Benchmark for Pb5S2I6 (C2/m)

Density. Calculations give 6.65 g/cm³ with r2SCAN+rVV10 and 6.09 g/cm³ with DFT-PBE. Measurements give 6.79 g/cm³ (monoclinic, calculated from X-ray cell) and 6.743 g/cm³ (monoclinic, calculated from X-ray cell).

Band gap. Calculations give 1.63 eV with r2SCAN, corrected for spin-orbit coupling, 1.89 eV with DFT-PBE, 1.68 eV with DFT-PBEsol, 2.05 eV with MS2, 4.97 eV with CAM-B3LYP, on the r2SCAN+rVV10 structure, 3.21 eV with PBE0, 2.56 eV with G₀W₀@PBE, on the r2SCAN+rVV10 structure, 2.27 eV with G₀W₀@r2SCAN, plus r2SCAN's shift by spin-orbit coupling, on the r2SCAN+rVV10 structure, 2.16 eV with DFT (r2SCAN), 1.92 eV with PBEsol with ACBN0's U's, on the r2SCAN+rVV10 structure, 2.09 eV with r2SCAN+rVV10, 2.90 eV with G₀W₀@HSE06, on the r2SCAN+rVV10 structure, 1.72 eV with rev-vdW-DF2 and 2.84 eV with TASK, on the r2SCAN+rVV10 structure. Experiment gives 2.0 eV (optical gap, approximate value, reflection spectra).

Volume. Calculations give 37.18 Å³/atom with r2SCAN0, 37.56 Å³/atom with r2SCAN-L, 39.02 Å³/atom with DFT-PBE, 37.8 Å³/atom with hybrid DFT (HSE06), 36.56 Å³/atom with r2SCAN+D4, 33.27 Å³/atom with DFT (LDA), 37.46 Å³/atom with DFT (r2SCAN), 37.96 Å³/atom with PBE0, 39.81 Å³/atom with LAK, 37.33 Å³/atom with r2SCANh, 34.97 Å³/atom with DFT-PBEsol, 35.59 Å³/atom with vdW-DF3-opt2, 35.74 Å³/atom with r2SCAN+rVV10 and 36.84 Å³/atom with SCAN. Experiment gives 35.26 Å³/atom (diffraction).